## trigonal CdB2O3F2 in P31m, No. 157
r²SCAN+rVV10 results
electron band mass: 0.54 m₀

## α-mercury
LDA results
remark: doubtful
average vF: 13.38 10⁵ m/s

## orthorhombic Rb2Ag2HfO4 in C222, No. 21
rMS-RPBEl results
cell volume per atom: 23.0 A^3/atom

## trigonal Ni3CuAl2 in P3m1, No. 156, (11-20) plane strained biaxially by +2.4%, remaining dimensions unchanged
MS-PBEl results
D(E) averaged from about 0.2 eV below to about 0.2 eV above EF: 0.749 states/eV per atom

## eriochalcite (H4CuO2Cl2), under 5 GPa
r²SCAN+D3(BJ) results
cell parameter a: 7.713 angstrom
cell length b: 3.494 angstrom
unit cell dimension c: 6.868 angstrom
volumetric mass density: 3.058 g/cm^3
mean nearest-neighbour (NN) spacing: 1.313 angstrom
minimum first-shell distance around Cl: 2.016 angstrom
measured: H4CuO2Cl2 (eriochalcite, Pmna) at ambient pressure: density 2.55 g/cm³ (calculated from X-ray cell); H4CuO2Cl2 (Pmna): a = 8.055, b = 3.729, c = 7.367 Å (100 K, diffraction, on the paper's own axes)

## tetragonal In2GaBAs4 in I-42m, No. 121
r2SCAN results
remark: doubtful: the gap is so narrow that the bands may be inverted
electron band mass: 0.03 m₀

## monoclinic NaLi3PtO4 in Cm, No. 8, Cm ordered phase, 58% dissimilar pairs
r²SCAN+rVV10 results
D(E) averaged from about 0.4 eV below to about 0.4 eV above EF: 0.676 states/eV per atom

## monoclinic CuInSn in C2/m, No. 12, in the AuInSn lattice
TM results
D(E) averaged from about 0.2 eV below to about 0.2 eV above EF: 0.472 states/eV per atom

## monoclinic AgCNS in C2/c, No. 15, +3% uniaxial deformation along [100]
evGW0@r²SCAN results
computed bandgap energy: 3.92 eV
measured: AgCNS (C2/c): band gap 3.4 eV (powder, nanostructure, diffuse reflectance)

## monoclinic Fr3CuAg2Bi2 in C2/m, No. 12
PET-MAD-S 1.6 (machine-learned potential) results
enthalpy of formation: -0.22 eV atom⁻¹

## tetragonal Hf5FeAg4 in P4/mmm, No. 123
MACE-MPA-0 (machine-learned potential) results
elastic constant C44: 49.86 GPa
νH: 0.353
longitudinal wave velocity of the polycrystalline aggregate: 3.658 km s⁻¹
transverse sound velocity vt of the polycrystalline aggregate: 1.741 km s⁻¹
θD^el: 219.1 K

## monoclinic Mo4WAl in C2/m, No. 12, biaxial ε∥ = +2%, (001) plane
LDA results
computed bandgap energy: 0.00 eV